Task: estimate the optB88-vdW result for CuAu-type NaBi.
Answer: elastic constant C$_{33}$ 45.89 GPa, elastic constant C$_{44}$ 11.02 GPa, Poisson's ratio (Voigt–Reuss–Hill average) 0.282, polycrystalline longitudinal elastic wave velocity v$_{l}$ 2.728 km s⁻¹, transverse sound velocity v$_{t}$ of the polycrystalline aggregate 1.502 km s⁻¹ and θ$_{D}$^el 162.1 K
Experiment gives it a Debye temperature of 140 K (tetragonal, calorimetric, low-temperature heat capacity).

Task: estimate the PBE+U result for tetragonal Ba$_{2}$FeTl$_{2}$O$_{6}$ [I4/mmm, no. 139].
Answer: atomic volume 16.7 Å³ per atom

Q: What does PBE give for tetragonal LiO$_{4}$I [I4$_{1}$/a, no. 88]?
A: The m$_{e}$* is 0.65 m_e.

Task: estimate the PBE result for cubic SnSi$_{7}$ [P-43m, no. 215] (remark: without LO-TO splitting).
Answer: highest Γ-point phonon frequency 472 1/cm

Q: What does PET-MAD-S 1.6 (machine-learned potential) give for marcasite-type FeSe$_{2}$?
A: The compression modulus is 117 GPa.
In the lab, it shows a bulk modulus of 121.6 GPa (marcasite type (ferroselite), single crystal, 298 K, second-order Birch-Murnaghan fit to 46 GPa, X-ray diffraction under pressure).

Task: estimate the PBE result for monoclinic SiC [Cm, no. 8].
Answer: atomic volume 11.0 Å³ per atom
In experiments on SiC (R3m), the volume is 10.35 Å³/atom (diffraction).

Q: What does PBE give for monoclinic Ba$_{3}$Ti$_{2}$SnO$_{9}$ [Cm, no. 8]?
A: The formation energy per atom is -2.82 eV per atom.

Task: estimate the rigid-ion Morse (force field) result for Ba2SrO3 [P-3m1] (at 3 GPa).
Answer: atomic volume 18.6 Å³ per atom

Task: estimate the bond-order (force field) result for monoclinic Cd$_{2}$SeTe [C2, no. 5].
Answer: energy relative to the C222 ordering 3.600 meV atom⁻¹

Task: estimate the PBEsol result for monoclinic TaNb$_{7}$C$_{4}$N$_{4}$ [C2, no. 5] ((001) biaxial strain, ε = +0.8%).
Answer: atomic volume 11.1 Å³ per atom

Q: What does r²SCAN+rVV10 give for tetragonal GeO [P4/nmm, no. 129] (at 0.5 GPa)?
A: The cell length a is 3.550 Å, the c-axis lattice parameter is 4.270 Å, the mass density is 5.472 g/cm3, the average nearest-neighbour interatomic distance is 2.051 Å, the shortest Ge–X distance (X in the first shell) is 2.051 Å and the longest Ge–X distance (X = first-shell neighbor) is 2.051 Å.

Q: What does SCAN give for rhombohedral LuYSc$_{2}$O$_{6}$ [R32, no. 155]?
A: The calculated band-gap energy is 4.12 eV.

Task: estimate the PBE0 result for ScInN2 [R-3m] (at 4 GPa).
Answer: calculated band-gap energy 3.87 eV

Q: What does MACE-MPA-0 (machine-learned potential) give for orthorhombic Sr$_{2}$ZrTiO$_{6}$ [Amm2, no. 38] (remark: without LO-TO splitting)?
A: The highest Γ-point phonon frequency is 787 1/cm.

Q: What does PBEsol+D4 give for tetragonal SrC2 [I4/mmm] (-1.5% uniaxial strain along [110]) (remark: without LO-TO splitting)?
A: The highest Γ-point phonon frequency is 1866 1/cm.
In experiments on unstrained SrC2 (I4/mmm), the highest zone-centre phonon is 1850 cm⁻¹ (powder).

Task: estimate the PBE result for triclinic Al$_{5}$GaAs$_{4}$Sb$_{2}$ [P1, no. 1] ((100) biaxial strain, ε = +1%).
Answer: atomic volume 26.0 Å³ per atom

Task: estimate the PBE result for orthorhombic InB$_{2}$AlP$_{4}$ [Amm2, no. 38] (ε_[001] = +1%, uniaxial).
Answer: atomic volume 17.2 Å³ per atom

Q: What does PBE give for orthorhombic CaCdZn [Ima2, no. 46] ((001) biaxial strain, ε = -1.5%)?
A: The DOS near E$_{F}$ (about ±0.2 eV) is 0.554 states/eV per atom, the E(ε) − E(0) is 3.682 meV atom⁻¹ and the average in-plane stress (σ$_{xx}$ + σ$_{yy}$)/2 (tensile > 0) is -1.466 GPa.

Task: estimate the PBEsol result for rhombohedral Tl$_{3}$AsS$_{3}$ [R3m, no. 160] ((11-20) biaxial strain, ε = -2%).
Answer: m$_{e}$* 0.55 m_e

Task: estimate the PET-OMAD-S (machine-learned potential) result for cubic ZnTiO$_{3}$ [Pm-3m, no. 221] (at 8 GPa).
Answer: lowest ω$_{opt}$(Γ) (< 0 if imaginary) -267.1 1/cm

Task: estimate the rev-vdW-DF2 result for Sn2Si4C5Ge [P3m1] (-1% biaxial strain in the (0001) plane).
Answer: out-of-plane strain ε$_{⊥}$ for the (0001) orientation 0.144 %

Q: What does PBEsol give for orthorhombic W$_{2}$MoO$_{9}$ [Cmmm, no. 65] ((001) biaxial strain, ε = -1%) (remark: doubtful: the gap is so narrow that the bands may be inverted)?
A: The directionally averaged hole effective mass (harmonic mean) is 1.867 m_e.

Task: estimate the WC result for tetragonal HfZrO$_{4}$ [P-4m2, no. 115] ((100) biaxial strain, ε = -1.5%).
Answer: atomic volume 10.8 Å³ per atom

Task: estimate the PBE result for cubic Cs$_{2}$TlInF$_{6}$ [Fm-3m, no. 225].
Answer: calculated lowest direct bandgap 4.528 eV